Simulation summary

In experiments on unstrained In2O3 (Ia-3), the band gap is 2.93 eV (single crystal, photoelectron spectroscopy). At the DFT-HSE06 level, bixbyite In2O3 (Ia-3) ((111) biaxial strain, ε = -1.5%) shows a computed min. direct gap of 2.697 eV.
At the DFT-r2SCAN level, PbSi3O8 (P2/m) shows a computed min. direct gap of 1.810 eV.
Measurements on CsSnCl3 (cubic perovskite, Pm-3m) find a band gap of 2.83 eV (powder, 300 K, UV-visible diffuse reflectance). According to DFT-HSE06, CsSnCl3 (I4/mcm) has a computed min. direct gap of 1.617 eV.
At the DFT-HSE06 level, Hf2ZrSSe5 (P3m1) ([11-20] axis strained by -1.5%, remaining dimensions unchanged) shows a computed min. direct gap of 1.533 eV.